Calculated properties

| Formula | Symmetry | Case | Method | Average volume per atom [Å³ per atom] | lab value |
|---|---|---|---|---|---|
| 1T-HfS2 | P-3m1 | -1% biaxial strain in the (0001) plane | PBE+D3(BJ) | 21.2 | - |
| Mg2CaHgTe4 | R3m | - | SevenNet-l3i5 (machine-learned potential) | 29.2 | - |
| Ga2InAsSb2 | I-4m2, No. 119 | - | PET-MAD-S 1.6 (machine-learned potential) | 23.4 | - |
| ordered InP0.5As0.5 | P-4m2, No. 115 | -1.2% isotropic strain within the (001) plane | DFT-PBEsol | 26.5 | - |
| TiYTa2O8 | C2 | - | MACE-MPA-0 (machine-learned potential) | 12.0 | - |
| ZnHgSeTe | R3m, No. 160 | - | Stillinger-Weber (force field) | 27.7 | - |
| MnSe | P6_3/mmc, No. 194 | under uniaxial strain of +1% in the [0001] direction | PET-OMat-S (machine-learned potential) | 19.3 | unstrained MnSe (P63mc): volume = 24.70 Å³/atom (diffraction) |
| Ge2Sb2SeTe4 | Cm | - | MACE-MPA-0 (machine-learned potential) | 31.6 | - |
| Sr2TiRuO6 | P4/mmm, No. 123 | -1.5% isotropic strain within the (001) plane | DFT-PBE | 12.0 | - |
| RuCoPtNi | Pmm2, No. 25 | - | PET-OMat-S (machine-learned potential) | 12.8 | - |
| Hf5Al2C3 | R-3m | -3.6% uniaxial strain along [11-20] | PET-OMAD-S (machine-learned potential) | 15.2 | - |
| ordered Ge2.5Si0.5N4 | R-3m, No. 166 | +2% isotropic strain within the (0001) plane | PET-OMat-S+D3(BJ) (machine-learned potential) | 10.0 | - |